Computed values

compound & space group & case & lab value & functional & remark & result \\
\hline
ordered W$_{0.5}$Mo$_{0.5}$Te$_2$ & Cm & - & - & PBE+D3(BJ) & without LO-TO splitting & highest-frequency Γ mode without LO–TO splitting 278 1/cm \\
CoNiSi$_2$ & P2$_1$ & - & - & LDA & - & average DOS within approximately ±0.2 eV of the Fermi level 0.400 states/eV per atom \\
monoclinic indium monoselenide & C2/m & ultrathin sheet, 1L & bulk InSe (layered): smallest direct gap 1.42 eV (optical) & PBE0@PBE & - & theoretical lowest direct band-gap energy E$_{dir}$ 3.346 eV \\
In$_5$GaN$_6$ & P31m & (10$\bar{1}$0) surface, film thickness 10.4 Å & - & r2SCAN+D3(BJ) & - & EA 4.71 eV \\
Bi6Sb2SeSTe10 & P1 & - & - & PET-OMat-S+D3(BJ) (machine-learned potential) & - & volume per atom 32.5 A^3/atom \\
ZnGeN2 & R-3m & (10-10) surface, 4.3 Å film & bulk ZnGeN2 (Pna21): band gap 3.2 eV & r2SCAN & - & theoretical band-gap energy 0.00 eV \\
NaNbS$_2$ & P6$_3$/mmc & (10$\bar{1}$0) surface, film thickness 5.9 Å & - & HSE06@PBE & - & theoretical band-gap energy 0.59 eV \\
lanthanum oxytelluride & I4/mmm & - & volume 22.26 Å³/atom (diffraction) & SevenNet-l3i5 (machine-learned potential) & - & volume per atom 22.6 A^3/atom \\